CoFeNi2 [P4mm], -2% uniaxial strain along [001] / EAM (force field) / volume: 11.1 Å³ per atom
Ta2O5 [Pmm2] / DFT (PBEsol) / volume: 12.4 Å³ per atom; vs measured: Ta2O5 (Pmmm): volume = 12.73 Å³/atom (diffraction)
WReO₆ [P4/mmm, tetragonal], +3% equibiaxial strain in (110) / DFT (r2SCAN) / volume: 14.1 Å³ per atom
Ba₂TiSnO₆ [P4/mmm, tetragonal], -2.25% equibiaxial strain in (110) / DFT (PBEsol) / volume: 13.0 Å³ per atom